Computed values

## B2 RuGa (space group Pm-3m), -1.5% biaxial strain in the (001) plane
DFT-r2SCAN results
V/N: 13.3 Å3/atom
measured: unstrained RuGa (Pm-3m): volume 13.64 Å³/atom (diffraction)

## PbCdS2 (space group P4/mmm)
BEEF-vdW results
V/N: 24.7 Å3/atom

## Ag7Co5Cu2 (space group P4/mmm)
DFT-PBEsol results
V/N: 13.8 Å3/atom

## CuMo14Nb (space group Cmmm)
DFT-r2SCAN results
V/N: 15.6 Å3/atom